Crystal; Symmetry; Method; Formation energy [eV per atom]; observed
beta-SrCN2; -; optB86b-vdW; -0.95; SrCN2 (phase not stated): formation enthalpy = -72.5 kcal/mol, or -0.786 eV/atom (298 K)
D024 TiPd3; -; hybrid DFT (HSE06); -0.73; formation enthalpy = -260 kJ/mol
Ruddlesden-Popper Ba2ZrS4; -; HSEsol; -2.16; -
rock salt LaP; -; hybrid DFT (HSE06); -1.79; formation enthalpy = -72.2 kcal/mol (NaCl type)
zinc blende InAs; -; DFT (r2SCAN); -0.39; formation enthalpy = -56.8 kJ/mol, or -0.294 eV/atom (298 K)
YAg; Pm-3m; DFT (r2SCAN); -0.32; formation enthalpy = -53.6 kJ/mol
LiZnPO4; Cc; B3LYP; -2.36; -
chalcopyrite ZnSiP2; I-42d; HSE06+D3; -0.38; formation enthalpy = -123.9 kJ/mol
antifluorite Na2Se; Fm-3m; MS2; -1.15; formation enthalpy = -342 kJ/mol (298 K, thermochemical tables)
YGa2; P6/mmm; DFT (r2SCAN); -0.77; formation enthalpy = -204 kJ/mol (give or take 0.024, by direct synthesis calorimetry)
Li2ZnGe; F-43m; BEEF-vdW; -0.31; -
tetragonal LaC2; -; DFT-PBE; -0.16; formation enthalpy = -17 kcal/mol (298 K)
NiSO4·H2O; C2/c; rVV10; -1.20; -
Ti2Ag; I4/mmm; AM05; -0.07; formation enthalpy = -6.901 kJ/mol (powder, direct synthesis calorimetry)
wurtzite-derived Zn2PN3; -; DFT (r2SCAN); -0.54; -
AlBr3; P2_1/c; r2SCAN+D4; -1.23; formation enthalpy = -125.8 kcal/mol (298 K)